Computed values

[PW91+U] InSbNi2O6 (space group R3), +1% biaxial strain in the (0001) plane: net magnetic moment = 0.0 μB/atom
[PBEsol] tetragonal IrCo2Ni (space group P4/mmm) (remark: not the ground state): net magnetic moment = 0.9 μB/atom
[PBEsol] hexagonal Mn2IrCoGe2 (space group P-6m2), +2% biaxial strain in the (0001) plane: net magnetic moment = 1.0 μB/atom
[PBE] hexagonal Co2Ni2GeSi (space group P-6m2), on the lattice of Ir2Ni2GeSi: net magnetic moment = 0.3 μB/atom
[r2SCAN] monoclinic V6Mo2FeO18 (space group C2): net magnetic moment = 0.4 μB/atom
[PBE] CrPSe4, 2D slab, on the lattice of CrPS4: net magnetic moment = 0.5 μB/atom
[HSEsol] sigma-Ni2P2O7 (space group P21/c), +2% biaxial strain in the (001) plane, other dimensions held (remark: not the ground state): net magnetic moment = 0.4 μB/atom
[PBEsol] tetragonal ThFe4Al8 (space group I4/mmm): net magnetic moment = 0.4 μB/atom
[rSCAN] Mn3Ag2Zn5 (space group P4/mmm): net magnetic moment = 1.0 μB/atom
[PBEsol] CsCl-type iron rhodium, -4.5% biaxial strain in the (001) plane, other dimensions held: net magnetic moment = 2.0 μB/atom; vs experiment: unstrained FeRh (CsCl-type, Pm-3m): saturation moment per atom 1.85 μB (polycrystal, 52.0 at.% Rh; high-temperature ferromagnetic phase, extrapolated to 0 K, magnetization)
[mBJ] tetragonal MnO2 (manganese(IV) oxide) (space group P42nm), +1% uniaxial strain along [110]: net magnetic moment = 0.0 μB/atom
[PBE+U] monoclinic V5Ag7O12 (space group C2): net magnetic moment = 0.3 μB/atom
[vdW-DF2] MoVS3Se (space group P3m1), -0.75% uniaxial strain along [1-100]: net magnetic moment = 0.1 μB/atom
[PBEsol] VSeTe, 2D slab, +1% uniaxial strain along a shortest lattice vector: net magnetic moment = 0.3 μB/atom
[PW91] tetragonal KNaNiF4 (space group I4mm), +2% uniaxial strain along [110]: net magnetic moment = 0.3 μB/atom
[PBE] cubic Mn3AlC (space group Pm-3m): net magnetic moment = 0.8 μB/atom; vs experiment: saturation moment per atom 0.756 μB
[PBE+D3(BJ)] trigonal VSnS3Se (space group P3m1): net magnetic moment = 0.2 μB/atom
[r2SCANh] orthorhombic Li2CoCl4 (space group Cmmm), +0.5% uniaxial strain along [010]: net magnetic moment = 0.4 μB/atom; vs experiment: unstrained Li2CoCl4 (Cmmm): saturation moment per atom 0.34 μB (powder, in a saturating field, 2.5 K, SQUID magnetisation at 70 kOe)
[PBE] tetragonal MnCo4Ni3 (space group P-4m2), +2% uniaxial strain along [001], other dimensions held: net magnetic moment = 1.5 μB/atom
[PBEsol] orthorhombic FePtNi6 (space group Pmm2), +2% biaxial strain in the (010) plane: net magnetic moment = 0.9 μB/atom
[r2SCAN] h-YFO (space group P63/mmc), spins ferromagnetic: net magnetic moment = 1.0 μB/atom
[PBE0] orthorhombic NdOBr (neodymium oxide bromide) (space group Cmme), +1.5% uniaxial strain along [100]: net magnetic moment = 0.0 μB/atom
[PBEsol] juangodoyite (Na2CuC2O6): net magnetic moment = 0.1 μB/atom
[r2SCAN] rhombohedral BiFeO3 (bismuth iron oxide) (space group R3m): net magnetic moment = 0.9 μB/atom; vs experiment: BiFeO3 (perovskite): saturation moment per atom 0.01 μB (in a saturating field, 5 K, weak ferromagnetism of canted antiferromagnet, epitaxial film, SQUID magnetometry)
[PBE] cubic Eu3InO (space group Pm-3m): net magnetic moment = 4.2 μB/atom
[WC] L12 Fe3Pt (space group Pm-3m), +1.2% biaxial strain in the (001) plane: net magnetic moment = 2.1 μB/atom; vs experiment: unstrained Fe3Pt (Cu3Au (L1_2) type, ordered, Pm-3m): saturation moment per atom 2.2 μB (extrapolated to 0 K, magnetization)
[PBEsol] monoclinic IrCo5 (space group C2/m), +0.5% uniaxial strain along [100]: net magnetic moment = 1.3 μB/atom
[PW91] rutile vanadium(IV) oxide (space group P42/mnm): net magnetic moment = 0.3 μB/atom
[PBEsol] monoclinic MnNi3F8 (space group P2/m), -2.4% biaxial strain in the (001) plane: net magnetic moment = 0.2 μB/atom
[PBEsol] cubic Sr2CuWO6 (strontium copper tungstate) (space group Fm-3m): net magnetic moment = 0.1 μB/atom
[PBEsol] cubic MoP (molybdenum monophosphide) (space group F-43m): net magnetic moment = 0.4 μB/atom
[PBE] tetragonal LaCoPtSi2 (space group I-4m2): net magnetic moment = 0.2 μB/atom